formula	symmetry	system	lab value	functional	remark	result
ordered Mg2Sn0.5Ge0.5	#123	N atom occupying a Ge lattice site (N_{Ge}), 1 in 4	-	GGA-PBE	doubtful: it includes the strain energy of another functional's geometry	substitution energy E_sub 1.2 eV
(010)-oriented Ge5SSeTe3 surface	#8	8.2 Å film	-	HSE06 hybrid DFT	-	computed min. direct gap 1.377 eV
MgSn2PbO4	#107	-	-	PBE+D3(BJ)	-	CBM effective mass 0.36 m₀
TiSiO4	Pmn21	(100) surface, 7.0 Å film	-	GGA-PBE	-	computed min. direct gap 1.552 eV
SbPO4	#11	2D slab, 1 layer	-	HSE06@PBE	-	computed min. direct gap 6.083 eV
SnSi6C7	#160	-	-	GGA-PBE	-	formation energy from the elements 0.0 eV/atom
Cd4HgSTe4	Imm2	-	-	PET-MAD-S 1.6 (machine-learned potential)	-	formation energy from the elements -0.5 eV/atom
Si5GeN8	Pm	C substituting for N (site 1 of 8), 1 in 16	-	GGA-PBE	-	substitution energy E_sub 3.0 eV
(110)-oriented rock-salt BaS surface	#225	13.7 Å film	bulk BaS (NaCl structure, Fm-3m): smallest direct gap 3.94 eV (2 K, at X)	PBE0@PBE	-	computed min. direct gap 3.644 eV
TiVSi4	Amm2	(010) surface, 8.7 Å film	-	r2SCAN meta-GGA	-	surface formation energy 1.9 J m⁻²
(111)-oriented Rb2SbCl6 surface	#225	11.7 Å film	-	GGA-PBEsol	-	surface formation energy 0.1 J m⁻²
ordered Zr0.75Ti0.25Se2	#25	2D slab, 1 layer	-	PBE+D3(BJ)	doubtful	EA 5.4 eV
ZrTe2	#164	2D slab, 2 layers	-	PBE+D3(BJ)	-	density of states within about 0.2 eV of the Fermi energy 0.321 states/eV per atom
Ti2SiGe3	C2	-	-	GGA-PBEsol	-	density of states within about 0.2 eV of the Fermi energy 0.371 states/eV per atom
Mg2CdZnO4	P3m1	-	-	PBE0	-	computed max. energy gap near EF 3.079 eV; computed E_LUMO − E_HOMO 3.079 eV
tausonite (SrTiO3)	-	-	volume 11.91 Å³/atom (diffraction)	PW91	-	cell volume per atom 12 Å³/atom
ZrMoTe8	P422	(100) surface, 19.7 Å film	-	GGA-PBE	-	surface formation energy 0.2 J m⁻²
(110)-oriented NbP surface	#109	7.1 Å film	-	PW91	doubtful: it includes the strain energy of another functional's geometry	surface formation energy 2.2 J m⁻²
MnMoO4	P2/c	-	-	PBE+U	not the ground state; doubtful: the moment doesn't fit the electron count, so bands are partly filled on this k-mesh	maximum atom-resolved spin moment 3.204 μ_B
AlBSb2	#160	neutral Al monovacancy (V_{Al}), 28-atom cell, from the pure elements	-	PET-OMAD-S (machine-learned potential)	-	defect formation enthalpy ΔHf 0.7 eV
Pb2SSe	P4/mmm	(110) surface, 12.2 Å film	-	GGA-PBE	-	IP 4.5 eV
MnWO4	P2/c	(001) surface, 10.0 Å film	-	GGA-PBEsol	-	nearest-neighbor distance averaged over all atoms 1.862 angstrom; film thickness (nucleus to nucleus) 9.462 angstrom; min. internuclear distance 1.778 angstrom
ScTlS2	#194	As atom occupying a S lattice site (As_{S}), 1 in 16	-	r2SCAN meta-GGA	-	lattice constant a 3.799 angstrom; unit-cell parameter c 14.95 angstrom; mean dopant-site bond length (CN = 3) 2.748 angstrom; volumetric strain based on volume per atom 0.420 %
Tl2WCl6	Fm-3m	(111) surface, 17.4 Å film	-	GGA-PBE	-	surface formation energy 0.0 J m⁻²